- ZnCo (P6₃/mmc), (101̄0) surface plane, 9.0 Å film: WC work function 4.36 eV
- AlCu₂Ni (R3̄m), (112̄0) surface plane, 5.2 Å film: PBEsol work function 4.31 eV
- ZrN (P6₃/mmc), (101̄0) surface plane, 11.1 Å film: r²SCAN work function 3.60 eV; vs lab value: ZrN (Fm-3m): work function = 3.9 eV
- Cu3Sn (P63/mmc), (0001) surface, 6.3 Å film: PBEsol (remark: doubtful: the k-mesh, or the interpolation on it, may be too coarse) work function 4.69 eV
- TaTiC₂ (P4/mmm), (110) surface plane, 6.6 Å film: r²SCAN work function 3.61 eV
- NaCl-type ThN, (001) surface plane, 5.1 Å film: r²SCAN work function 3.26 eV; vs lab value: ThN (Fm-3m): work function = 3.1 eV
- graphite (C) (P6₃/mmc), two-dimensional crystal, 2 layers: LDA (remark: doubtful) work function 4.52 eV; vs lab value: C (P63/mmc): work function = 4.8 eV (film, 7 layers, Kelvin probe force microscopy in ultra-high vacuum)
- PdAg₂O₂ (Immm), (010) surface plane, 4.6 Å film: r²SCAN work function 5.00 eV
- Ti₂HfN₃ (P3̄m1), (101̄0) surface plane, 10.6 Å film: r2SCAN+SOC work function 4.10 eV
- AlTi (P6̄m2), (112̄0) surface plane, 7.2 Å film: PBE work function 3.37 eV
- GaCuPtAs (P3m1), (112̄0) surface plane, 7.6 Å film: PBEsol work function 4.81 eV
- FeCrB₂ (Pmc2₁), (010) surface plane, 12.2 Å film: PBEsol work function 4.61 eV